Simulation summary

Formula  Space group  Case  observed  Method  Atomic volume [Å³/atom]
Nb1 Si4 V4  I4/m  -  -  r²SCAN+SOC  14.1
C1 Cr1 N1 Ti1  R3m  at 7.5 GPa  -  HSE  9.2
YAP (YAlO<sub>3</sub>)  -  -  YAlO3 (P63/mmc): volume = 12.34 Å³/atom (diffraction)  LDA  9.8
Hf1 In1 Zr1  I4mm  -  -  HISS  22.4
Sn1 V1  R-3m  -  -  LDA  17.1
Co1 Hf1 Ni1 Ta1  Amm2  -  -  HSE12s  14.9
Ag1 Li1 O2  C2/m  -  -  r²SCAN  10.8
Ge2 Sn1  Imm2  -  -  r²SCAN  26.7
wurtzite AlAs  P6<sub>3</sub>mc  -2.4% uniaxial strain along [0001]  unstrained AlAs (F-43m): volume = 22.67 Å³/atom (diffraction)  GFN1-xTB (tight binding)  21.4
Pt1 Rh3  Pmm2  -  -  PET-OMAD-S (machine-learned potential)  13.9
C1 Cr1 Fe2 Sn1  P4/mmm  +3% uniaxial strain along [001]  -  PET-OMat-S (machine-learned potential)  12.0
In1 Mg5 Si1  P4/mmm  -  -  r²SCAN  22.0
ottemannite Sn<sub>2</sub>S<sub>3</sub>  -  -  volume = 23.28 Å³/atom (diffraction)  rVV10  24.5
SrO  Pm-3m  -  SrO (Fm-3m): volume = 17.19 Å³/atom (298 K, diffraction)  PET-OMat-S (machine-learned potential)  15.5
Nb3 Se2 Te4  P3m1  at 2 GPa  -  rev-vdW-DF2  25.5
Al1 In1 La1 Y1  F-43m  -  -  HSE  27.1